With r2SCAN meta-GGA, we obtain for Ga6 Hf1 Pt1 [R$\bar{3}$m] a volume of 18.3 Å³/atom.
Calculations on Na2MnZr2S6 [C2/m] with r2SCAN meta-GGA yield a volume of 21.9 Å³/atom.
Calculations on La2Ir2Zn [C2/c] with r2SCAN meta-GGA yield a volume of 22.2 Å³/atom.
Measurements on C12H16Cl4N2O6Pd (P-1) find a volume of 11.31 Å³/atom (173 K, diffraction). Calculations on C12H16Cl4N2O6Pd [P-1] with r2SCAN+rVV10 yield a volume of 10.7 Å³/atom.
With r2SCAN meta-GGA, we obtain for Ca1 Hf1 Zn17 [R3m] a volume of 15.1 Å³/atom.
With r2SCAN+rVV10, we obtain for C$_{15}$H$_{10}$CsNO$_{5}$ [P2$_{1}$] a volume of 10.4 Å³/atom.
With r2SCAN meta-GGA, we obtain for Ca3 Ga3 Ge2 Ir1 [P$\bar{6}$2m] a volume of 20.0 Å³/atom.
With r2SCAN+rVV10, we obtain for C$_{5}$H$_{6}$CoO$_{4}$ [P2/c] a volume of 9.1 Å³/atom.
Calculations on K2BrCl8 [P-1] with r2SCAN+rVV10 yield a volume of 29.2 Å³/atom.
Calculations on Ca1 La3 N1 [Pm$\bar{3}$m] with r2SCAN+rVV10 yield a volume of 29.3 Å³/atom.
Calculations on Cl6 Cs2 Mg1 Zn1 [R$\bar{3}$m] with r2SCAN+rVV10 yield a volume of 26.0 Å³/atom.
With r2SCAN meta-GGA, we obtain for ZrPd14Au [P4/mmm] a volume of 15.4 Å³/atom.